First-principles data

[HISS] O5 Ti1 W1 (C2/c, monoclinic): theoretical bandgap = 4.0 eV
[MACE-MPA-0+D3(BJ) (machine-learned potential)] O4 Sn1 W1 (Pnna, orthorhombic): mean atomic volume = 14 A^3/atom [measured: volume 13.65 Å³/atom (diffraction)]
[PET-OMat-S (machine-learned potential)] Rh1 Ta1 (Pmma, orthorhombic): formation energy from the elements = -0.5 eV per atom
[HSE06] Co1 Ni2 Si8 V1 (R-3m, rhombohedral), pressurized to 6 GPa: mean atomic volume = 13 A^3/atom